DFT results

Calculations on TlC<sub>3</sub>H<sub>2</sub>Se (space group P-1) with r2SCAN yield a band gap pressure coefficient of -106 meV/GPa, a calculated bandgap volume deformation potential α<sub>V</sub> of 1.66 eV, a calculated slope of the minimum direct gap vs. ln(V/V<sub>0</sub>) of 1.13 eV and an inverse volume compressibility of 15.6 GPa. Calculations on NaOsOCl<sub>4</sub> (space group C2/m) with r²SCAN+rVV10 shifted to the HSE06 gap yield a calculated onset energy in excess of the band gap E<sub>g</sub> of 0.04 eV, a lowest photon energy with direct absorption coefficient α<sub>dir</sub> ≥ 10 μm⁻¹ of 2.23 eV, an optical absorption coefficient for vertical transitions at a wavelength of 589 nm of 0.35 per μm and a η<sub>max</sub> of an ideal 0.5 μm thick solar cell (direct transitions only) of 26.9 %. With r²SCAN+U, we obtain for BaNi<sub>2</sub>F<sub>8</sub> (space group C2) an opposite-spin valence band edge below the VBM of 0.60 eV and an energy separation between the spin-up and spin-down conduction band minima of 1.45 eV. Calculations on LaRhPdAs2 (space group P4/nmm) with r2SCAN yield an average Bader charge of La of 1.63 e, an average Bader charge of Rh of -0.53 e, an average Bader charge of Pd of -0.36 e and an average Bader charge of As of -0.37 e. With r2SCAN, we obtain for VPd<sub>5</sub>Au<sub>2</sub> (space group I4/mmm) a V<sub>zz</sub>(V) of 1.73 ×10²¹ V/m², a quadrupole asymmetry parameter for vanadium of 0.11, a magnitude of the V quadrupole coupling constant of 2.18 MHz and a maximum vanadium nuclear quadrupole resonance (NQR) frequency of 0.466 MHz. Calculations on Sc<sub>4</sub>Ir<sub>2</sub>Au (space group R-3m) with r2SCAN yield a dip position in the reflection spectrum of 450 nm and a dip reflectivity R<sub>dip</sub> of 38 %. Calculations on PtTe (space group R-3m) with HSE06 yield a calculated bandgap energy of 0.00 eV. As measured, PtTe (R-3m) has a band gap of 0 eV (a metal, no gap). Calculations on La2MgGe2 (space group P4/mbm) with r2SCAN yield a DOS at the Fermi level of 0.34 per eV per atom.